DFT results

Hf2TaC3 (C2/m, no. 12) (C2/m ordering, 44% unlike pairs) was studied in r2SCAN+rVV10, where its density of states within about 0.4 eV of the Fermi level equals 0.205 states/eV per atom.
rock salt PbSe (Fm-3m, no. 225) was studied in DFT-PBEsol, where its Poisson's ratio (Hill average) equals 0.263, its longitudinal speed of sound in a polycrystal equals 3.361 km/s, its transverse speed of sound in a polycrystal equals 1.907 km/s and its elastic Debye temperature equals 206.8 K. In experiments on it, the Poisson's ratio is 0.29 (rock salt, ultrasonic sound velocity), the longitudinal speed of sound is 3200 m/s (300 K, ultrasonic pulse-echo), the transverse speed of sound is 1760 m/s (NaCl type) and the Debye temperature is 138 K (cubic, single crystal).
Sc4YN5 (I4/mmm, no. 139) (uniaxial strain ε = +1% along [001]) was studied in DFT (LDA), where its calculated band gap equals 0.00 eV.
Within SevenNet-0 (machine-learned potential), AgBiGe2P4 (I-4, no. 82) (-1% isotropic strain within the (001) plane) is found to have a volume of 23.8 Å³/atom.
K3CuCr2O8 (P-3m1, no. 164) was studied in DFT-r2SCAN (remark: doubtful: it includes the strain energy of another functional's geometry), where its formation energy equals -1.90 eV/atom.
Li2PbSn (P4/mmm) (+3% uniaxial strain along [110], other dimensions held) was studied in vdW-DF-cx, where its uniaxial stress, positive in tension equals 1.622 GPa.
NaYbS2 (R-3m) was studied in DFT-HSE06 (remark: 4f levels left out), where its calculated band gap equals 3.29 eV. As measured, it has a band gap of 2.7 eV (optical absorption).
YSc4InN6 (Cm) was studied in DFT-r2SCAN, where its lattice constant a equals 10.28 Å, its lattice constant b equals 4.613 Å, its lattice constant c equals 6.527 Å, its density equals 5.289 g/cm³, its mean distance to the nearest neighbour equals 2.231 Å and its β of the conventional cell equals 108.5 °.